First-principles data

Crystal  Space group  Case  Theory  Result  observed
NbW₂AlN₄  P3m1  -  DFT (r2SCAN)  lattice parameter along the a axis 3.017 angstrom; lattice parameter c 11.90 angstrom; ρ_calc 9.618 g/cc; avg. NN distance rNN 1.926 angstrom  -
TaMoSi  P6̄2m  -  DFT (r2SCAN)  lattice parameter along the a axis 6.913 angstrom; lattice parameter c 3.313 angstrom; ρ_calc 11.08 g/cc; avg. NN distance rNN 2.556 angstrom  -
Zr2CoIr3In2  C222  +1% biaxial strain in the (010) plane  DFT (r2SCAN)  lattice parameter along the a axis 6.163 angstrom; lattice parameter b 7.087 angstrom; lattice parameter c 6.166 angstrom; ρ_calc 12.92 g/cc; avg. NN distance rNN 2.798 angstrom; shortest center-to-vertex distance in the Ir coordination polyhedron 2.787 angstrom  -
MgCd3STe3  R3m  -  DFT (r2SCAN)  lattice parameter along the a axis 4.501 angstrom; lattice parameter c 44.12 angstrom; ρ_calc 4.997 g/cc; avg. NN distance rNN 2.712 angstrom  -
wurtzite-stannite MgCu₂SiS₄  -  (001)-plane biaxial strain: +0.5%  DFT (r2SCAN)  lattice parameter along the a axis 7.581 angstrom; lattice parameter b 6.438 angstrom; lattice parameter c 6.148 angstrom; ρ_calc 3.406 g/cc; avg. NN distance rNN 2.218 angstrom; shortest center-to-vertex distance in the Cu coordination polyhedron 2.290 angstrom  MgCu2SiS4 (Pmn21): a = 7.563, b = 6.448, c = 6.179 Å (single crystal, single-crystal X-ray diffraction, on the paper's own axes); unstrained MgCu2SiS4 (orthorhombic, Pmn21): density 3.392 g/cm³ (from X-ray cell)
InAl3N4  Pm  -2% biaxial strain in the (010) plane  DFT (r2SCAN)  lattice parameter along the a axis 5.085 angstrom; lattice parameter b 3.242 angstrom; lattice parameter c 5.479 angstrom; ρ_calc 4.629 g/cc; avg. NN distance rNN 1.892 angstrom; shortest center-to-vertex distance in the N coordination polyhedron 1.817 angstrom  -
MgB₂GeN₄  I4̄2m  -  DFT (r2SCAN)  lattice parameter along the a axis 4.014 angstrom; lattice parameter c 8.406 angstrom; ρ_calc 4.281 g/cc; avg. NN distance rNN 1.713 angstrom; shortest center-to-vertex distance in the B coordination polyhedron 1.651 angstrom; maximum distance from B to its first-shell neighbors 1.651 angstrom  -
ordered Hg₀.₂₅Zn₀.₇₅S  Cm  -  hybrid DFT (HSE06)  lattice parameter along the a axis 14.53 angstrom; lattice parameter b 3.909 angstrom; lattice parameter c 6.796 angstrom; ρ_calc 5.098 g/cc; avg. NN distance rNN 2.374 angstrom; conventional unit-cell parameter β 117.6 °  -